In experiments on VRu (Pm-3m), the volume is 13.37 Å³/atom (diffraction). We ran HISS on B2 VRu and found that its atomic volume is 13.0 Å³ per atom.

When LiFeF₄ (space group Cmmm) is calculated with PBE0, the atomic volume is 11.1 Å³ per atom.

Experimentally, unstrained Ca3Cu2Zn2P4 (P-3m1) has a volume of 18.71 Å³/atom (diffraction). We ran DFT-HSE06 on Ca₃Cu₂Zn₂P₄ (space group P-3m1) (-3% uniaxial strain along [0001]) and found that its atomic volume is 18.6 Å³ per atom.

When SrZn₄S₅ (space group C2/m) is calculated with DFT-r2SCAN, the atomic volume is 18.8 Å³ per atom.

We ran MACE-MPA-0+D3(BJ) (machine-learned potential) on CuAgB₂O₄ (space group C2) and found that its atomic volume is 11.8 Å³ per atom.

Experiment gives unstrained SrO2 (I4/mmm) a volume of 13.76 Å³/atom (diffraction). When strontium peroxide (SrO₂) (space group Cmcm) (+1% biaxial strain in the (001) plane) is calculated with DFT-r2SCAN, the atomic volume is 17.7 Å³ per atom.

Measurements on InSb (F-43m) find a volume of 34.12 Å³/atom (diffraction). We ran GAM on zinc-blende indium antimonide and found that its atomic volume is 38.5 Å³ per atom.

We ran DFT-HSE06 on CaRu2GeAs (space group I4mm) (+1% biaxial strain in the (100) plane) and found that its atomic volume is 18.1 Å³ per atom.

We ran HISS on Ti3Fe2Ni (space group P4/mmm) and found that its atomic volume is 12.8 Å³ per atom.

When ordered In₀.₅Ga₀.₅As₀.₂₅P₀.₅Sb₀.₂₅ (space group P2) (-1% biaxial strain in the (100) plane) is calculated with HISS, the atomic volume is 24.9 Å³ per atom.

When MgAu₂Se₄ (space group I4₁/a) is calculated with PET-OMat-S (machine-learned potential), the atomic volume is 22.9 Å³ per atom.

We ran DFT-r2SCAN on ordered BeGeP₁.₅Sb₀.₅ (space group C2) and found that its atomic volume is 19.2 Å³ per atom.